CsRbAgBiCl6 (space group #216) by r²SCAN => computed smallest direct gap 3.163 eV
Pd5In3 (space group Pbam) by PBE => lattice constant a 5.749 Å, lattice constant b 11.32 Å, lattice constant c 4.244 Å, density 10.53 g/cm³, mean distance to the nearest neighbour 2.769 Å, shortest distance from Pd to its first shell of neighbours 2.724 Å [expt.: a = 5.6, b = 11.02, c = 4.239 Å (diffraction, on the paper's own axes)]
GaS (space group R-3m), -2.4% biaxial strain in the (0001) plane by PBE+D3(BJ) => mean electron mass 0.51 electron masses
Sn4Ge9Si3 (space group #156), under uniaxial strain of +1.5% in the [0001] direction by PBEsol => lattice constant a 4.121 Å, lattice constant c 27.53 Å, density 4.974 g/cm³, mean distance to the nearest neighbour 2.499 Å, shortest distance from Si to its first shell of neighbours 2.424 Å, longest distance from Si to its first shell of neighbours 2.562 Å
Sn2SSe3 (space group #12) by SevenNet-0+D3(BJ) (machine-learned potential) (remark: without LO-TO splitting) => top optical phonon 259 cm⁻¹
Ga8P7As (space group #216) by PBE => lattice constant a 11.06 Å, density 4.167 g/cm³, mean distance to the nearest neighbour 2.388 Å
ZrW2HfSi4 (space group #25), under 4 GPa pressure by PBE => density of states within about 0.2 eV of the Fermi level 0.365 states/eV per atom
4H-Ge, (0001) plane strained biaxially by -1.5% by Tersoff (force field) => energy relative to the unstrained cell 6.018 meV/atom, mean in-plane stress, positive in tension -2.910 GPa
Na2Ba2H3F3 (space group #115), under 12 GPa pressure by PBEsol => hole mass (harmonic mean over directions) 1.302 m_e
VNbCSi (space group #160) by PET-OMAD-S (machine-learned potential) => elastic constant C11 261.7 GPa, elastic constant C12 128.7 GPa, elastic constant C13 144.4 GPa, elastic constant C33 334.9 GPa, elastic constant C44 -7.45 GPa
TaVW2 (space group #10) by PBE (remark: without LO-TO splitting) => top optical phonon 276 cm⁻¹
LiNb4O5F (space group #123) by SevenNet-l3i5 (machine-learned potential) => bulk modulus 159 GPa
wurtzite ZnO (space group P63mc) by GW (G0W0 from PBE) => computed band gap 2.02 eV [expt.: band gap 3.2 eV (300 K)]
Cd5Ga3 (space group Pmmm) by PBE => energy of formation 0.04 eV per atom
CoCuAl4 (space group #123) by PBEsol => density of states within about 0.2 eV of the Fermi level 0.489 states/eV per atom
InBGaAl2P5 (space group R3m) by r²SCAN => volume 19.7 Å³ per atom